Computed values

## BaYPd<sub>2</sub>Al<sub>4</sub> (space group Amm2, no. 38)
PET-OMAD-S (machine-learned potential) results
average volume per atom: 21.0 Å³ per atom

## iron(II) sulfide (space group P4/nmm, no. 129), -2% [100] uniaxial strain
rVV10 results
average volume per atom: 16.3 Å³ per atom
measured: unstrained FeS (P4/nmm): volume = 16.98 Å³/atom (diffraction)

## MgPbSn<sub>2</sub>Te<sub>4</sub> (space group P2/m, no. 10)
HSE06 results
average volume per atom: 31.4 Å³ per atom

## ZrIrCuAl (space group F-43m, no. 216)
HSE12s results
average volume per atom: 15.5 Å³ per atom

## MgZnSiO<sub>4</sub> (space group Cmc2<sub>1</sub>, no. 36)
rigid-ion Morse (force field) results
average volume per atom: 9.1 Å³ per atom

## ordered MoS<sub>1.25</sub>Se<sub>0.75</sub> (space group Pm, no. 6)
r2SCAN+rVV10 results
average volume per atom: 19.5 Å³ per atom

## Na<sub>2</sub>ZnGeSe<sub>4</sub> (space group Pc, no. 7)
PET-MAD-S 1.6 (machine-learned potential) results
average volume per atom: 26.4 Å³ per atom

## ZrTiNi<sub>2</sub>Ge<sub>4</sub> (space group P4mm, no. 99), external pressure of 5 GPa
LDA results
average volume per atom: 14.1 Å³ per atom

## MnGaSi (space group I4/mmm, no. 139), (001) plane strained biaxially by +2%
HSE06 results
average volume per atom: 13.5 Å³ per atom

## CsRb<sub>2</sub>InCl<sub>6</sub> (space group R3, no. 146)
PET-OMat-S (machine-learned potential) results
average volume per atom: 37.8 Å³ per atom

## GeSi<sub>2</sub> (space group I-4m2, no. 119)
PET-MAD-S 1.6 (machine-learned potential) results
average volume per atom: 21.0 Å³ per atom

## K<sub>2</sub>H<sub>2</sub>TeS (space group Cm, no. 8)
PBEsol results
average volume per atom: 24.0 Å³ per atom